Calculated properties

MgFeTi4O10 (Amm2) by r2SCAN+U → Λ_50 (r2SCAN+U phonon BTE, 300 K) 58.7 nm, r2SCAN+U BTE 4ph share of heat-carrying phonon scattering at room temperature 6.9 %, r2SCAN+U lattice thermal conductivity divided by linear CTE at room temperature 1.23 MW/m
KTlIn2TeSe3 (C2), temperature: 600, bands: hse06, carriers: electrons, doping: 19 by derived from AMSET without the carriers' screening of phonons (r2SCAN's bands fitted to HSE06's, with spin-orbit coupling), and from the phonons' Boltzmann equation (r2SCAN+rVV10) → peak n-type ZT at 600 K with the lattice thermal conductivity scaled from 300 K 0.96
scandium monoselenide (P63/mmc), spin-orbit: if heavy by DFT-r2SCAN → lowest principal value of ρ_e-ph at room temperature from r2SCAN with any correction for spin-orbit interaction 23.27 μΩ cm, resistivity anisotropy ρ_max/ρ_min (r2SCAN, with any spin-orbit correction) 1.94, phonon-limited electrical resistivity at 77 K from the Ziman formula 4.77 μΩ cm, d ln ρ_e-ph/dT at room temperature (r2SCAN, SOC-corrected where applicable) 0.369 % per K, r2SCAN Drude scattering time τ of electrons at room temperature, including any SOC correction 11.1 fs, plasma frequency ω_p (r²SCAN, with any spin-orbit correction) 3.59 eV
Tb3Al (Pm-3m) by linear response in r2SCAN → electron-phonon mass enhancement parameter λ at the r2SCAN level 0.82
Na4PdAu3 (Im-3m) by the RPA on formation and cohesion (on r2SCAN's orbitals) → formation energy E_f at the RPA level -0.16 eV/atom, cohesive energy in the random-phase approximation 2.34 eV/atom
Ni3In2Se2 shandite, spin-orbit: if heavy by DFT-r2SCAN → 300 K resistivity of 8-nm-wide square nanowires from r2SCAN, corrected for spin-orbit interaction where applicable 50.2 μΩ cm
Sr2Mg2Cu3Zn12 (R-3m) by DFT-r2SCAN → bulk elastic modulus 74 GPa
LaNbO3(TeO3) (P-1) by DFT-HSE06 → computed band gap 4.93 eV
Ti4Ta4C5N3 (R-3m) by DFT-r2SCAN → volumetric mass density 10.14 g/cc, crystal binding energy relative to isolated atoms 7.63 eV/atom, density of states at the Fermi level 0.331 per eV per atom
BaLaOF3 (P4/nmm) by r2SCAN, at 300 K with vibrations → phonon-corrected volume V at room temperature from the r2SCAN meta-GGA 18.05 A^3/atom
copper chromium disulfide (R3m) by r2SCAN+rVV10 → maximum magnetic moment on an individual atom 2.73 μ_B, saturation magnetisation μ_0M_s 0.00 T, energy advantage of parallel spin alignment over the best alternative arrangement -4 meV per magnetic atom [observed: ordered moment 2.37 μB (for Cr, by neutron diffraction)]
cobalt(III) oxyhydroxide (R3m) by DFT-r2SCAN → computed band gap 1.71 eV